Q: What does BKS (force field) give for α-cristobalite silicon(IV) oxide (P41212)?
A: The atomic volume is 13.2 Å³/atom.
When it is measured, the volume is 14.40 Å³/atom (338 K, diffraction).

Task: estimate the DFT-r2SCAN result for the (010) marcasite-type osmium diphosphide surface (5.9-Å-thick slab).
Answer: computed VBM–CBM gap 0.39 eV
In the lab, bulk OsP2 (Pnnm) shows an optical gap of 1.2 eV (ceramic, 298 K, diffuse reflectance).

Q: What does PET-MAD-S 1.6 (machine-learned potential) give for GeSi2N4 (I-42d)?
A: The atomic volume is 10.1 Å³/atom.

Q: What does DFT-PBEsol give for ScPdSb (Imm2) (under +0.75% of biaxial strain in the (110) plane (on the ordered crystal's own axes))?
A: The computed largest eigenvalue gap in the neighborhood of the Fermi level is 0.222 eV and the computed gap between the highest occupied and lowest unoccupied levels is 0.222 eV.
Measurements on unstrained ScPdSb (F-43m) find a band gap of 0.23 eV.

Task: estimate the DFT (LDA) result for the (11-20) Li2NbBiO6 surface (R-3) (10.5-Å-thick slab).
Answer: computed VBM–CBM gap 0.69 eV

Task: estimate the DFT-PBE result for Sc2InN3 (P-3m1).
Answer: a 3.251 angstrom and lattice parameter c 7.860 angstrom

Q: What does DFT-PBE give for an ultrathin sheet of WMoTe4 (Pm) (2-layer)?
A: The density of states within about 0.2 eV of the Fermi energy is 0.226 states/eV per atom.

Q: What does DFT (LDA) give for TaSnSe4 (P2/m)?
A: The density of states within about 0.4 eV of the Fermi energy is 0.372 states/eV per atom.